DFT results

## MgHgSe2 [Cm]
r²SCAN and r²SCAN+rVV10 results
static dielectric constant κ: 13

## Ba2Ag2TeSF2 [P4mm]
r²SCAN results
static dielectric constant κ: 15

## 15R-ZnS [R3m]
r²SCAN results
static dielectric constant κ: 8
experiment: ZnS (phase not stated): static permittivity = 8.3 (bulk value)

## Cu₃O₂(BO₃) [P2₁/c, monoclinic]
PBEsol+U results
static dielectric constant κ: 14

## Ba₂HfSe₄ [I4/mmm, tetragonal]
r²SCAN and r²SCAN+rVV10 results
static dielectric constant κ: 35

## kyawthuite (BiSbO4) [C2/c]
r²SCAN results
static dielectric constant κ: 20
experiment: static permittivity = 20.1 (powder, dielectric measurement at 1 MHz)

## BiScSe₃ [P2₁/m, monoclinic]
r²SCAN and r²SCAN+rVV10 results
static dielectric constant κ: 31

## C₈H₁₂FeK₂N₁₂ [R-3, rhombohedral]
r²SCAN and r²SCAN+rVV10 results
static dielectric constant κ: 5

## AuBS₂ [C2/c, monoclinic]
r²SCAN and r²SCAN+rVV10 results
static dielectric constant κ: 6

## MgV₂Se₄ [C2/m, monoclinic]
r²SCAN and PBEsol+U results
static dielectric constant κ: 24

## Cu3(SeO3)2Cl2 [C2/m]
r²SCAN+rVV10 and HSE06 results
static dielectric constant κ: 13

## Sn2P2S6 [R-3]
r²SCAN and r²SCAN+rVV10 results
static dielectric constant κ: 33
experiment: Sn2P2S6 (ferroelectric, Pc): static permittivity = 300 (single crystal, along x-axis, 298 K, eps11, at 1 kHz, brown crystal)